CsCl-type CsI (Pm-3m, cubic), under 4 GPa | GW (G₀W₀@PBE) | theoretical minimum vertical band gap 5.534 eV; vs expt.: CsI (Pm-3m) at ambient pressure: band gap = 6.2 eV
InOCl, sheet | HSE06 | theoretical minimum vertical band gap 4.520 eV
ordered Cd$_{0.5}$Zn$_{0.5}$S (P3m1, trigonal), uniaxial strain ∥ [1-100]: +0.75% | WC | theoretical minimum vertical band gap 1.127 eV
In2GaAl3As6 (P3m1) | LDA (remark: doubtful: the gap is so narrow that the bands may be crossed or inverted) | theoretical minimum vertical band gap 0.088 eV
ordered ZrCoP$_{0.5}$Sb$_{0.5}$ (R3m, rhombohedral), under 3 GPa | GW (G₀W₀@PBE) | theoretical minimum vertical band gap 1.378 eV
ordered Ge$_{0.25}$Si$_{0.75}$ (P-4m2, tetragonal), +2% (100) biaxial strain, out-of-plane dimension fixed | PBEsol | theoretical minimum vertical band gap 0.459 eV
HfSi$_{3}$O$_{8}$ (P-4m2, tetragonal), under 12 GPa | PBE0@PBE | theoretical minimum vertical band gap 6.773 eV
SnO (Pmn2$_{1}$, orthorhombic) | r2SCAN | theoretical minimum vertical band gap 2.203 eV; vs expt.: SnO (P4/nmm): smallest direct gap = 2.27 eV
PbSrHf$_{2}$O$_{6}$ (Fm-3m, cubic) | PBE0@PBE | theoretical minimum vertical band gap 5.411 eV
Al$_{3}$As$_{2}$Sb (P3m1, trigonal) | PBE | theoretical minimum vertical band gap 0.714 eV
ZrSiC2 (P63mc) | LAK | theoretical minimum vertical band gap 1.153 eV
zinc-blende GaN (F-43m), at 4 GPa | GW (G₀W₀@PBE) | theoretical minimum vertical band gap 2.913 eV; vs expt.: GaN (zincblende, F-43m) at ambient pressure: band gap = 3.23 eV (direct, modulated photoreflectance)
K$_{2}$NaGaAs$_{2}$ (Ibam, orthorhombic), (001) biaxial strain, ε = -2% | PBEsol | theoretical minimum vertical band gap 0.986 eV
MoSeTe (P-6m2, hexagonal), -4.5% (0001) biaxial strain, out-of-plane dimension fixed | HSE06@PBE | theoretical minimum vertical band gap 1.211 eV
BiSeI (Pnma, orthorhombic) | HSE06@PBE | theoretical minimum vertical band gap 2.239 eV; vs expt.: BiSeI (Pnma): smallest direct gap = 1.39 eV (film, room-temperature photoluminescence peak)
KF (Fm-3m), +1.5% uniaxial strain along [111] | GW (G₀W₀@LDA) | theoretical minimum vertical band gap 10.14 eV; vs expt.: unstrained KF (rocksalt, Fm-3m): band gap = 10.7 eV
Pb2SSe (R-3m), at 1 GPa | HSE06 | theoretical minimum vertical band gap 0.655 eV; vs expt.: PbS0.5Se0.5 (alloy, Fm-3m) at ambient pressure: band gap = 0.33 eV (300 K)
CuAu-ordered GaP$_{0.5}$As$_{0.5}$ (P-4m2, tetragonal), uniaxial strain ∥ [001]: -0.5% | PBEsol | theoretical minimum vertical band gap 1.065 eV; vs expt.: GaP0.5As0.5 (alloy, F-43m): smallest direct gap = 2.04 eV (polycrystal, 1e+17 carriers per cm³, 300 K, electroreflectance)
K$_{2}$WO$_{4}$ (C2/m, monoclinic) | r²SCANh | theoretical minimum vertical band gap 6.220 eV
LiBiCl6 (R-3), +2% uniaxial strain along [0001], other dimensions held | HSE06+D3(BJ) | theoretical minimum vertical band gap 1.833 eV
HfGeO$_{4}$ (Cmmm, orthorhombic) | PBE+U | theoretical minimum vertical band gap 1.537 eV
ordered PbZr$_{0.5}$Ti$_{0.5}$O$_{3}$ (Pmm2, orthorhombic) | r²SCAN+rVV10 | theoretical minimum vertical band gap 2.710 eV
ordered CaZr$_{0.5}$Ti$_{0.5}$O$_{3}$ (Fm-3m, cubic) | PBE | theoretical minimum vertical band gap 2.484 eV
Sc4InAl3N8 (C2/m), +1% uniaxial strain along [100] | r2SCAN | theoretical minimum vertical band gap 1.903 eV